- GaAlNAs(110) surface (P222$_1$), t$_{film}$ = 10.7 Å: r2SCAN electron affinity 4.59 eV
- V$_4$Pt$_5$Pd (P4/mmm): HSE06 density of states within about 0.4 eV of the Fermi level 0.462 states/eV per atom
- Li3VS3Se (R3m): HSE06 median energy of the optical transitions 5.958 eV
- LaRu$_2$GeN(100) surface (Cmcm), t$_{film}$ = 7.9 Å: HSEsol calculated band gap 0.00 eV
- In$_4$GaN$_5$ (Imm2), neutral $\mathrm{V_{N}}$ center (next to 4 In), 30-atom cell, chemical potentials of the pure elements: r2SCAN+D3(BJ)-ATM formation energy 1.83 eV
- La$_8$As$_3$P$_3$N (R-3m), neutral $\mathrm{V_{As}}$ center, 30-atom supercell: r2SCAN+SOC density of states within about 0.4 eV of the Fermi level 0.566 states/eV per atom
- WMoSe$_2$Te$_2$, neutral $\mathrm{W_{Mo}}$ center in a sheet, 36-atom cell, chemical potentials of the pure elements: r2SCAN+SOC (remark: doubtful: it includes the strain energy of another functional's geometry) formation energy 0.64 eV
- NaLi$_2$LaP$_2$(11-20) surface (P-3m1), t$_{film}$ = 10.7 Å: MS1 (remark: doubtful: it includes the strain energy of another functional's geometry) surface energy 0.89 J/m2
- RbCrSe$_2$(11-20) surface (R-3m), t$_{film}$ = 3.8 Å: r2SCAN+rVV10 magnetic moment 0.75 μB/atom
- chalcopyrite zinc germanium diarsenide, $\mathrm{Ti_{Ge}}$ center, 1/10 substitution: HSE06 calculated widest gap near the Fermi level 1.275 eV, calculated gap between filled and empty levels 1.275 eV [experiment: undoped ZnGeAs2 (I-42d): band gap 1.15 eV]
- CsGaP (Immm), Ge substituting for P, 1 in 10: PBEsol substitution energy 1.19 eV
- PdSn$_4$ (Ccce): PET-OMat-S (machine-learned potential) volume 24.9 Å³/atom [experiment: volume 23.55 Å³/atom (diffraction)]
- NaScAs2O7 (C2), Sn substituting for As, 16.7% Sn: PBEsol net spin moment of the cell 1 μB, largest spin moment on one atom 0.240 μB
- NiCuSn$_2$ (P-3m1): PBEsol+DMFT largest lasting moment of a d shell in the paramagnet 0.057 μB, largest instantaneous moment of a d shell 0.949 μB
- BaCuBiTe$_3$ (P-1), $\mathrm{Ti_{Bi}}$ center, 1/6 substitution: PBEsol substitution energy -0.92 eV
- TaNO (C2/m): LDA formation energy -2.42 eV/atom